DFT results

LaLuTa2O8 [C2], -1.2% biaxial strain in the (100) plane by GGA-PBE → hole effective mass (harmonic mean over directions) 2.680 mₑ
Cs2Pb2Br3I3 [Pmmm] by GGA-PBEsol → hole effective mass (harmonic mean over directions) 0.120 mₑ, polycrystalline shear modulus in the Voigt-Reuss-Hill approximation 7.93 GPa, isotropic Young's modulus in the Voigt–Reuss–Hill (VRH) scheme 20.89 GPa
NaAg4Br5 [C2/m] by WC (remark: doubtful) → hole effective mass (harmonic mean over directions) 0.647 mₑ
wurtzite InP by GGA-PBE → hole effective mass (harmonic mean over directions) 0.126 mₑ, polycrystalline shear modulus in the Voigt-Reuss-Hill approximation 30.92 GPa, isotropic Young's modulus in the Voigt–Reuss–Hill (VRH) scheme 79.04 GPa, C11 104.3 GPa, C12 42.21 GPa; vs observed: InP (F-43m): shear modulus 34.3 GPa (isotropic average of measured elastic constants), Young's modulus 89 GPa; InP (P63mc): hole mass 0.25 m_e (nanostructure, in the basal plane, magneto-photoluminescence up to 29 T)